Mg2TaAlB8 in P6/mmm, hexagonal; DFT (r2SCAN); volume: 9.1 Å³ per atom
Ca6ZrO8 in Fm-3m, cubic; hybrid DFT (HSE06); volume: 14.5 Å³ per atom
ordered Mg0.25Cd0.75S in P-43m, cubic; r²SCAN+rVV10; volume: 24.4 Å³ per atom
indium dichloride in Pnna, orthorhombic; hybrid DFT (HSE06); volume: 34.1 Å³ per atom
stannite Cu2HgGeTe4 in I-42m, tetragonal; DFT (r2SCAN); volume: 28.7 Å³ per atom
MgIn2SnSb4 in I-42m; HSEsol; volume: 33.8 Å³ per atom
CsCl-type ScPt; DFT (r2SCAN); volume: 17.7 Å³ per atom [expt.: volume 17.45 Å³/atom (diffraction)]
MgAlCrS4 in Pnma, orthorhombic; r²SCAN+rVV10; volume: 19.0 Å³ per atom
ordered Hf0.25Zr0.75N in R-3m, rhombohedral; revTPSS; volume: 11.9 Å³ per atom
HfZr2Co9 in R-3m, rhombohedral; DFT (r2SCAN); volume: 13.3 Å³ per atom
ordered Hg0.8Cd0.2Se in I-4m2, tetragonal; hybrid DFT (HSE06); volume: 29.4 Å³ per atom
ordered Ba0.4Sr0.4Ca0.2TiO3 in Pm, monoclinic; hybrid DFT (HSE06); volume: 12.2 Å³ per atom
Ba3IrO5 in Immm, orthorhombic; DFT (r2SCAN); volume: 16.7 Å³ per atom
YTaB4 in P6/mmm, hexagonal; DFT (r2SCAN); volume: 10.3 Å³ per atom
Sc2ZrN2 in Immm, orthorhombic; DFT (r2SCAN); volume: 14.2 Å³ per atom
Bi5S7 in C2/m, monoclinic; r²SCAN+rVV10; volume: 25.7 Å³ per atom